First-principles data

With PBEsol, we obtain for a (10-10) film of Hf3RhPd2Al3 (thickness ≈ 12 Å, indices referred to the ordered cell, Li substituted for the outermost Pd) a mean distance to the nearest neighbour of 2.614 Å, a height between the outermost atoms of 11.34 Å and a distance from a replaced site to the nearest atom of the rest of the film of 2.676 Å.
With PBEsol, we obtain for the (100) surface of K2Sn3Te5 (C2/m) (13.6 Å film) an ionization potential of 3.74 eV.
With PBEsol, we obtain for the neutral zinc vacancy (next to 4 Ir and 8 Zn) in IrAu2Zn5 (C2/m) (pure-element reservoirs, 32-atom supercell) (remark: doubtful) a formation energy of 0.17 eV.
With PBEsol, we obtain for a neutral S vacancy (site 1 of 8) in a sheet of PtSnNb2S8 (36-atom cell) a density of states within about 0.4 eV of the Fermi level of 0.325 states/eV per atom.
Calculations on La2Ni2Au (Cmmm) with WC (remark: doubtful: it includes the strain energy of another functional's geometry) yield a formation energy of -0.48 eV per atom.
Calculations on PtTe (R-3m) with optB88-vdW yield a density of states within about 0.4 eV of the Fermi level of 0.458 states/eV per atom.
With vdW-DF-cx, we obtain for a (1 1 0)-oriented surface of Sr2InSn (Fm-3m) (8.5 Å slab) a density of states within about 0.2 eV of the Fermi level of 0.638 states/eV per atom.
With PBEsol, we obtain for Ba4Au3 (C2/m) a density of states within about 0.4 eV of the Fermi level of 0.664 states/eV per atom, a shear modulus (Hill average) of 8.64 GPa, a Young's modulus (Hill average) of 22.86 GPa, a Poisson's ratio (Hill average) of 0.323, a longitudinal speed of sound in a polycrystal of 2.204 km/s and a transverse speed of sound in a polycrystal of 1.127 km/s.
Experiment gives CaCl2 (Pbcn) a = 6.268, b = 7.619, c = 6.923 Å (cell quoted from ICSD 56769, on the paper's own axes). With r2SCAN, we obtain for α-PbO2-type CaCl2 a lattice constant a of 6.289 Å, a lattice constant b of 7.654 Å and a lattice constant c of 6.924 Å.
With r²SCAN+SOC, we obtain for the neutral rhodium vacancy (11-fold site) in YRh4Ga2Al (R-3m) (pure-element reservoirs, 32-atom supercell) a formation energy of 1.01 eV.
With rVV10, we obtain for silver substituting for platinum in LaPt4Zn (F-43m) (on 1 of 16 sublattice sites) a density of states within about 0.4 eV of the Fermi level of 0.396 states/eV per atom.
With PBEsol, we obtain for the neutral tungsten vacancy (site 1 of 2) in TiTa3W2N6 (P3m1) (48-atom simulation cell) a density of states within about 0.4 eV of the Fermi level of 0.305 states/eV per atom, a spin polarisation near the Fermi level of -2.15 %, a net spin moment of the cell of 0.445 μB and a largest spin moment on one atom of 0.060 μB.
With r²SCAN+rVV10, we obtain for TiSiO4 (P63mc) (remark: doubtful) a hole mass (harmonic mean over directions) of 1.867 m_e.
Calculations on KFeO2 (I-42d) with GW (G0W0 from HSE06) yield a calculated widest gap near the Fermi level of 5.369 eV and a calculated gap between filled and empty levels of 5.369 eV.
With HSE06, we obtain for a (1 1 0)-oriented surface of RhCoAl2 (Fm-3m) (4.1 Å slab) a density of states within about 0.2 eV of the Fermi level of 0.455 states/eV per atom.
With MACE-MPA-0+D3(BJ) (machine-learned potential), we obtain for TiVCoAl (F-43m) (remark: without LO-TO splitting) a highest zone-center phonon frequency of 360 cm⁻¹.
With LDA, we obtain for phosphorus substituting for arsenic in Hf6MnAs2 (P-62m) (on 1 of 6 sublattice sites) a density of states within about 0.4 eV of the Fermi level of 0.918 states/eV per atom, a spin polarisation near the Fermi level of -0.25 %, a net spin moment of the cell of 1.788 μB and a largest spin moment on one atom of 0.446 μB.
Calculations on EuZn (P4/mmm) with PBEsol yield a lattice constant a of 3.643 Å and a lattice constant c of 3.664 Å.
Calculations on Ti3Rh (Cmcm) with r2SCAN yield a lattice constant a of 6.390 Å, a lattice constant b of 8.895 Å and a lattice constant c of 4.394 Å.
With TASK, we obtain for ordered ZrSe1.5Te0.5 (C2/m) a calculated widest gap near the Fermi level of 0.478 eV and a calculated gap between filled and empty levels of 0.478 eV.
Calculations on the (001) surface of NbSi (P213) (5.0 Å film) with r²SCAN+rVV10 yield a work function of 3.94 eV.
Calculations on the (10-10) surface of YCuPb (P63mc) (15.8 Å film) with PBEsol yield a surface energy of 1.47 J/m².
Calculations on TaNi7 (P-6m2) with PBEsol yield a density of states within about 0.4 eV of the Fermi level of 1.439 states/eV per atom.
With r2SCAN, we obtain for a (11-20)-oriented surface of SnSi3C (R3m) (7.4 Å slab) a mean distance to the nearest neighbour of 2.103 Å, a distance between the film's outermost nuclei of 7.650 Å and a shortest distance between two atoms of 1.758 Å.